DFT results

When Mn2SnMoO7 (space group Cm) (+2% biaxial strain in the (001) plane) is calculated with LDA, the lattice constant a is 6.816 Å, the lattice constant b is 8.723 Å, the lattice constant c is 5.223 Å, the density is 4.838 g/cm³, the mean distance to the nearest neighbour is 1.884 Å and the shortest distance from Sn to its first shell of neighbours is 1.956 Å.

We ran PBE on rhombohedral copper bismuth selenide CuBiSe2 (space group R3m, No. 160) and found that its lattice constant a is 4.227 Å, its lattice constant c is 21.58 Å, its density is 6.421 g/cm³ and its mean distance to the nearest neighbour is 2.580 Å.

When cubic double perovskite Sr2MnMoO6 is calculated with r2SCAN, the lattice constant a is 7.927 Å, the density is 5.628 g/cm³ and the mean distance to the nearest neighbour is 2.114 Å. Measurements on it find a = 8.006 Å (rock-salt-ordered double perovskite) and a density of 5.516 g/cm³ ((NH4)3FeF6 type, X-ray density).

When AgCuAs2S2 (space group Pmn21) (+1% biaxial strain in the (001) plane) is calculated with PBE, the lattice constant a is 3.925 Å, the lattice constant b is 12.00 Å, the lattice constant c is 5.624 Å, the density is 4.832 g/cm³, the mean distance to the nearest neighbour is 2.331 Å and the shortest distance from S to its first shell of neighbours is 2.254 Å.

When trigonal Pb3C2Ge (space group P3m1, No. 156) (+1.5% uniaxial strain parallel to [0001]) is calculated with PBEsol, the lattice constant a is 3.890 Å, the lattice constant c is 10.26 Å, the density is 8.875 g/cm³, the mean distance to the nearest neighbour is 2.367 Å, the shortest distance from Ge to its first shell of neighbours is 2.665 Å and the longest distance from Ge to its first shell of neighbours is 2.809 Å.

When Ga5PSb4 (space group P4/mmm) (at 1.5 GPa) is calculated with r2SCAN, the lattice constant a is 3.588 Å, the density is 6.800 g/cm³, the mean distance to the nearest neighbour is 2.930 Å and the change in volume is -2.546 %.

We ran PBE on tetragonal strontium titanium niobium oxide Sr2TiNbO6 (space group P4/mmm, No. 123) and found that its lattice constant a is 4.007 Å, its lattice constant c is 8.007 Å, its density is 5.322 g/cm³, its mean distance to the nearest neighbour is 2.149 Å, its shortest distance from Sr to its first shell of neighbours is 2.746 Å and its longest distance from Sr to its first shell of neighbours is 2.921 Å.

We ran PBEsol on CsRbSnI6 (space group F-43m) (-0.75% biaxial strain in the (111) plane) and found that its lattice constant a is 11.46 Å, its density is 4.843 g/cm³, its mean distance to the nearest neighbour is 3.126 Å, its shortest distance from Sn to its first shell of neighbours is 2.865 Å, its longest distance from Sn to its first shell of neighbours is 2.865 Å and its strain normal to the (111) plane is 0.444 %.

When hexagonal titanium lead carbide Ti2PbC (space group P63/mmc, No. 194) (+0.75% biaxial strain parallel to (0001)) is calculated with PBEsol, the lattice constant a is 3.210 Å, the lattice constant c is 13.77 Å, the density is 8.515 g/cm³, the mean distance to the nearest neighbour is 2.358 Å, the shortest distance from Pb to its first shell of neighbours is 3.009 Å and the longest distance from Pb to its first shell of neighbours is 3.210 Å. Experimentally, unstrained Ti2PbC (P63/mmc) has a = 3.201, c = 13.78 Å (powder) and a density of 8.55 g/cm³ (theoretical density from lattice parameters).

We ran PBE on IrPtSi2 (space group P21/m) (-0.75% biaxial strain in the (001) plane) and found that its lattice constant a is 5.432 Å, its lattice constant b is 3.553 Å, its lattice constant c is 6.134 Å, its density is 12.44 g/cm³, its mean distance to the nearest neighbour is 2.420 Å and its shortest distance from Ir to its first shell of neighbours is 2.407 Å.

We ran PBE on monoclinic ordered Sc0.2In0.4Al0.4N (space group C2/m, No. 12) and found that its lattice constant a is 10.39 Å, its lattice constant b is 3.155 Å, its lattice constant c is 7.740 Å, its density is 6.024 g/cm³, its mean distance to the nearest neighbour is 2.129 Å and its β of the conventional cell is 119.9 °.

When orthorhombic tantalum niobium silicide Ta2NbSi6 (space group C222, No. 21) (-1% biaxial strain parallel to (001)) is calculated with r2SCAN, the lattice constant a is 4.738 Å, the lattice constant b is 8.206 Å, the lattice constant c is 6.585 Å, the density is 8.085 g/cm³, the mean distance to the nearest neighbour is 2.568 Å and the shortest distance from Si to its first shell of neighbours is 2.552 Å.

We ran PBE+D3(BJ) on monoclinic Bi2Sb2P3I3 (space group Cm, No. 8) (+0.5% biaxial strain parallel to (001)) and found that its lattice constant a is 21.90 Å, its lattice constant b is 3.909 Å, its lattice constant c is 7.175 Å, its density is 6.183 g/cm³, its mean distance to the nearest neighbour is 2.718 Å and its shortest distance from Bi to its first shell of neighbours is 2.646 Å.

When monoclinic intermetallic NaLaAg2Zn2 (space group Cm, No. 8) is calculated with PBEsol, the lattice constant a is 10.40 Å, the lattice constant b is 4.663 Å, the lattice constant c is 7.243 Å, the density is 6.611 g/cm³, the mean distance to the nearest neighbour is 2.768 Å and the β of the conventional cell is 133.4 °.

We ran PBEsol on PbSn2SSe2 (space group P-3m1) (-1.2% biaxial strain in the (11-20) plane) and found that its lattice constant a is 4.154 Å, its lattice constant c is 10.13 Å, its density is 6.887 g/cm³, its mean distance to the nearest neighbour is 2.898 Å, its shortest distance from Pb to its first shell of neighbours is 2.999 Å and its longest distance from Pb to its first shell of neighbours is 3.028 Å.

When monoclinic Y2GeSiO7 (space group Cm, No. 8) (-1.5% uniaxial strain parallel to [001]) is calculated with r2SCAN, the lattice constant a is 6.971 Å, the lattice constant b is 9.133 Å, the lattice constant c is 4.774 Å, the density is 4.361 g/cm³, the mean distance to the nearest neighbour is 1.779 Å and the shortest distance from Ge to its first shell of neighbours is 1.733 Å.